When Cu2PbCl6 (#146) is calculated with r²SCAN+D3(BJ), the ρ is 4.133 g/cc, the mean nearest-neighbour distance is 2.236 Å, the a-axis lattice constant is 6.471 Å, the lattice constant c is 18.18 Å and the mean distance between the lead site and the 6 closest atoms is 2.683 Å. When CsNa2Bi (#59) ([010] axis strained uniaxially by -1.5%) is calculated with DFT-r2SCAN, the lowest q = 0 optical phonon frequency ν_opt (minus sign if imaginary) is 36.59 1/cm. We ran B3PW91 on Y2Ga2AlBAs6 (#5) (remark: doubtful: it includes the strain energy of another functional's geometry) and found that its mixing energy relative to YGaAlAs3 and YGaBAs3 in the C2221 structure is -5.723 meV/atom. When Ba4Ga4Al3Si (#121) is calculated with DFT-PBEsol, the Debye temperature from elastic constants is 223.1 K. As measured, CoPt (P4/mmm) has a volume of 13.34 Å³/atom (diffraction). We ran EAM (force field) on CoPt (#51) (remark: not the ground state) and found that its average volume per atom is 12.7 Å³ per atom. We ran M05 on Hg2AsI2 (P-1) (at 4 GPa) and found that its theoretical electronic band gap is 2.39 eV. When Li4ZnN2 (#166) is calculated with DFT-r2SCAN, the m_e* is 0.62 m_e. Experimentally, unstrained MoP (P-6m2) has a volume of 14.35 Å³/atom (diffraction). When hexagonal molybdenum monophosphide ([1-100] axis strained uniaxially by +0.8%) is calculated with DFT-r2SCAN, the average volume per atom is 14.5 Å³ per atom. When TlCdInI6 (#149) is calculated with DFT-PBEsol, the reciprocal of the direction-averaged inverse hole effective mass is 0.672 m_e, the G_VRH is 5.70 GPa, the E_Hill is 15.29 GPa, the elastic tensor component C11 is 30.85 GPa, the elastic tensor component C12 is 16.59 GPa and the elastic tensor component C13 is 11.60 GPa. We ran DFT-r2SCAN on rock-salt cadmium(II) selenide ((110) in-plane biaxial strain of +2.4%, no out-of-plane cell relaxation) and found that its DOS near E_F (about ±0.2 eV) is 0.151 states/eV per atom, its mean carrier speed at the Fermi energy is 2.964 10⁵ m/s, its energy relative to the unstrained structure is 12.43 meV/atom and its mean in-plane stress σ_∥ (positive = tensile) is 3.409 GPa. We ran rMS-RPBEl on ZrAu6Al (#123) and found that its DOS near E_F (about ±0.2 eV) is 0.547 states/eV per atom. We ran vdW-DF2 on ZrSiC2 (P63mc) (-2.25% biaxial strain in the (0001) plane, other dimensions held) and found that its energy relative to the unstrained structure is 14.77 meV/atom and its mean in-plane stress σ_∥ (positive = tensile) is -7.774 GPa. When Ra2SrS3 (#71) is calculated with DFT-r2SCAN, the mean electronic dielectric constant ε_∞ is 4.295 and the directionally averaged long-wavelength refractive index is 2.072. When MgVO3 (#63) is calculated with r²SCAN+SOC, the net magnetic moment μ is 0.20 μB per atom. In the lab, unstrained MgTe (P63mc) shows a volume of 33.00 Å³/atom (diffraction). When B3 magnesium telluride (+1.6% equibiaxial strain in (001)) is calculated with DFT (LDA), the average volume per atom is 32.5 Å³ per atom. We ran r²SCAN+D3(BJ)-ATM on SrGeP2O8 (C2/m) (-0.5% uniaxial strain along [010]) and found that its theoretical electronic band gap is 5.31 eV. We ran r²SCAN+D3(BJ) on Cs3RbCu2As2 (#6) and found that its m_e* is 0.43 m_e. We ran DFT-PBEsol on BeGaAlTe4 (#82) (-0.8% equibiaxial strain in (001)) and found that its theoretical electronic band gap is 0.78 eV. When Nb2IrPt5 (#139) ([100] axis strained uniaxially by -3%) is calculated with DFT-PBEsol (remark: without LO-TO splitting), the top zone-centre optical mode is 197 1/cm. When D03 triiron aluminide is calculated with PBEsol+DMFT, the largest screened d-shell local moment in the paramagnetic phase is 2.209 Bohr magnetons and the largest instantaneous d-shell magnetic moment is 2.537 Bohr magnetons. We ran optB86b-vdW on FePt2Ni (#12) and found that its net magnetic moment μ is 1.10 μB per atom. When ScInY2N4 (Cm) is calculated with TASK, the theoretical direct band gap is 2.236 eV. We ran PET-OMat-S (machine-learned potential) on La3AuS6 (#2) (-2.4% equibiaxial strain in (001)) and found that its average volume per atom is 25.7 Å³ per atom. We ran DFT-PBEsol on Sr2GaGe (#38) (remark: doubtful) and found that its EPC constant λ is 0.272 and its electronic mean free path ℓ at 300 K is 5.238 nm. We ran DFT-PBEsol on ordered MnAs3.5P0.5 (#1) and found that its average volume per atom is 17.2 Å³ per atom. We ran EAM (force field) on Cu8Ag (#139) and found that its G_VRH is 23.32 GPa, its E_Hill is 65.51 GPa, its elastic tensor component C11 is 154.4 GPa, its elastic tensor component C12 is 73.56 GPa, its elastic tensor component C13 is 112.6 GPa and its elastic tensor component C33 is 133.3 GPa. As measured, Ca2P2O7 (β, P41) has a formation enthalpy of -798 kcal/mol (298 K). We ran BEEF-vdW on Ca2P2O7 (dicalcium pyrophosphate) (#12) and found that its formation energy is -2.83 eV atom⁻¹. When ZnGePSb (#8) is calculated with DFT-PBEsol, the DOS near E_F (about ±0.4 eV) is 0.082 states/eV per atom and the highest Gamma-point phonon wavenumber of the calculated cell is 356.8 1/cm. We ran DFT-PBEsol on AgBGeO4 (#82) and found that its average volume per atom is 11.8 Å³ per atom. When VGeS4 (#109) is calculated with r²SCAN+D3(BJ) (remark: doubtful: the cell and its end members may not have kept one structure), the mixing energy relative to VS2 and GeS2 in the P42/mnm structure is -7.804 meV/atom. We ran DFT-HSE06 on MnRuNiAl (#216) (+2.25% [001] uniaxial strain, lateral dimensions fixed) and found that its net magnetic moment μ is 1.14 μB per atom. We ran PBEsol+SOC on CuIr2 (P-3m1) and found that its DOS near E_F (about ±0.2 eV) is 0.758 states/eV per atom.